{"compound": "NaH3O2", "space_group": "Pbca", "system": "sheet, 1 layer", "method": "MS1", "computed Eg^dir [eV]": 4.816}
{"compound": "MoCu3Se4", "space_group": "P-43m", "system": "substitutional phosphorus on the selenium site, 1 in 16", "method": "DFT (LDA)", "remark": "doubtful: it includes the strain energy of another functional's geometry", "substitution energy [eV]": -0.22}
{"compound": "TiCoNiZn", "space_group": "I-4m2", "system": "substitutional iridium on the cobalt site, 1 in 8", "method": "DFT (r2SCAN)", "a-axis lattice constant [Å]": 3.897, "lattice parameter c [Å]": 6.434, "average distance from the impurity site to the 12 nearest atoms [Å]": 2.642, "change in average atomic volume [%]": 1.403}
{"compound": "SrHN", "space_group": "I4mm", "system": "(110) surface, 10.6 Å film", "method": "DFT (PBEsol)", "remark": "doubtful: the cell isn't fully relaxed", "ionization energy [eV]": 2.41}
{"compound": "WIr2Al8 (001) surface", "space_group": "Immm", "system": "11.0 Å film", "method": "HSEsol+SOC", "computed VBM–CBM gap [eV]": 0.00}
{"compound": "Zr3Te (110) surface", "space_group": "P4/mmm", "system": "7.8 Å film", "method": "DFT (PBEsol)", "D(E) averaged from about 0.2 eV below to about 0.2 eV above EF [states/eV per atom]": 1.258}
{"compound": "Ba3ScBi2O9", "space_group": "P-3m1", "system": "substitutional antimony on the bismuth site, 1 in 4", "method": "DFT (PBEsol)", "D(E) averaged from about 0.4 eV below to about 0.4 eV above EF [states/eV per atom]": 0.118}
{"compound": "Cs3Au2Br (110) surface", "space_group": "P4/mmm", "system": "5.9 Å film", "method": "DFT (r2SCAN)", "electron affinity [eV]": 1.40}
{"compound": "orthorhombic MnNiGe (010) surface", "space_group": "Pnma", "system": "5.4 Å film", "method": "PET-OMat-S (machine-learned potential)", "surface formation energy [J m-2]": 1.69}
{"compound": "CaIn2SnBi2", "space_group": "Pmc21", "method": "PET-MAD-S 1.6 (machine-learned potential)", "remark": "doubtful: it relaxed to a cell whose proportions differ from the given one's by over 8%", "enthalpy of formation [eV atom⁻¹]": -0.22}
{"compound": "nickel", "space_group": "R-3m", "method": "SevenNet-l3i5 (machine-learned potential)", "average volume per atom [Å^3/atom]": 10.8, "lab value": "Ni (Fm-3m): volume = 10.94 Å³/atom (diffraction)"}
{"compound": "Na4MgSi2Se6", "space_group": "C2", "system": "neutral selenium on the sodium site (site 1 of 4), 26-atom cell", "method": "DFT (r2SCAN)", "total spin magnetic moment of the cell [μB]": 1, "max. atomic spin moment ms [μB]": 0.490}
{"compound": "Cd5Zn3Se8", "space_group": "Cm", "system": "neutral Se vacancy (site 8 of 8), 32-atom cell, from the pure elements", "method": "hybrid DFT (HSE06)", "remark": "doubtful: it includes the strain energy of another functional's geometry", "defect formation energy [eV]": 2.99}
{"compound": "Y2Ru3Cu", "space_group": "R-3m", "system": "neutral copper on the ruthenium site, 24-atom cell", "method": "DFT (PBEsol)", "D(E) averaged from about 0.4 eV below to about 0.4 eV above EF [states/eV per atom]": 0.888}
{"compound": "V2SeS3N6Cl4", "space_group": "P1", "method": "rev-vdW-DF2", "enthalpy of formation [eV atom⁻¹]": -0.35}
{"compound": "MgCd4S3Se2 (11-20) surface", "space_group": "R3m", "system": "4.2 Å film", "method": "r2SCAN+D3(BJ)", "electron affinity [eV]": 3.58}
{"compound": "TiPd2In (10-10) surface", "space_group": "P6_3/mmc", "system": "3.8 Å film", "method": "PET-MAD-S 1.6 (machine-learned potential)", "surface formation energy [J m-2]": 1.74}
{"compound": "Pt2AgGa", "space_group": "P4/mmm", "system": "substitutional germanium on the gallium site, 1 in 8", "method": "HISS", "D(E) averaged from about 0.4 eV below to about 0.4 eV above EF [states/eV per atom]": 0.196}
{"compound": "AgAuPdSn (110) surface", "space_group": "F-43m", "system": "18.4 Å film", "method": "HISS", "remark": "doubtful: it includes the strain energy of another functional's geometry", "surface formation energy [J m-2]": 0.81}
{"compound": "TiPtSi", "space_group": "Pnma", "system": "neutral silicon on the platinum site, 24-atom cell, from the pure elements", "method": "DFT (r2SCAN)", "defect formation energy [eV]": 2.42}
{"compound": "Ba2Pt4NiGe3", "space_group": "P-4m2", "system": "neutral Pt vacancy (site 2 of 3), 30-atom cell, from the pure elements", "method": "optB88-vdW", "remark": "doubtful: it includes the strain energy of another functional's geometry", "defect formation energy [eV]": 0.88}
{"compound": "NbPdSi", "space_group": "Pnma", "system": "substitutional vanadium on the niobium site, 12.5% V", "method": "DFT (r2SCAN)", "D(E) averaged from about 0.4 eV below to about 0.4 eV above EF [states/eV per atom]": 0.552}
{"compound": "Ba2HgPSb (100) surface", "space_group": "P2_1/m", "system": "7.6 Å film", "method": "hybrid DFT (HSE06)", "mean NN distance [Å]": 2.848, "film thickness (nucleus to nucleus) [Å]": 5.528, "separation of the closest pair of atoms [Å]": 2.503}
{"compound": "Sr2Pd2Ga", "space_group": "Immm", "system": "(100) surface, 6.5 Å film", "method": "DFT (PBEsol)", "WF [eV]": 2.81}
{"compound": "PbMnBr4", "space_group": "P2/m", "system": "sheet, 2 layers", "method": "HISS", "ionization energy [eV]": 7.56}
{"compound": "RhNi3Ge4", "space_group": "Pm", "method": "hybrid DFT (HSE06)", "D(E) averaged from about 0.4 eV below to about 0.4 eV above EF [states/eV per atom]": 0.222}
{"compound": "FeCo4Pd3Pt2", "space_group": "Pmmm", "method": "DFT (r2SCAN)", "remark": "doubtful: it includes the strain energy of another functional's geometry", "energy relative to the composition-weighted average of FeCo4Pt5 and FeCo4Pd5 in their Pmmm forms [meV atom⁻¹]": -2.092}
{"compound": "CaAuBi2", "space_group": "P4/nmm", "system": "neutral bismuth on the gold site, 32-atom cell, from the pure elements", "method": "DFT (PBEsol)", "defect formation energy [eV]": 0.82}
{"compound": "NaLiCuAs", "space_group": "Ama2", "method": "hybrid DFT (HSE06)", "remark": "doubtful: it includes the strain energy of another functional's geometry", "energy relative to the composition-weighted average of Na2CuAs and Li2CuAs in their Cmcm forms [meV atom⁻¹]": 37.90}
{"compound": "Sn4GeS5Se5", "space_group": "Cm", "system": "sheet, 1 layer", "method": "r2SCAN+rVV10", "remark": "doubtful", "electron affinity [eV]": 5.63}
{"compound": "HfTaVSi6", "space_group": "P2", "system": "substitutional niobium on the tantalum site, 1 in 4", "method": "vdW-DF2", "remark": "doubtful: it includes the strain energy of another functional's geometry", "substitution energy [eV]": -0.21}
{"compound": "Mg4Pd5Bi4", "space_group": "R3m", "method": "DFT (PBEsol)", "enthalpy of formation [eV atom⁻¹]": -0.49}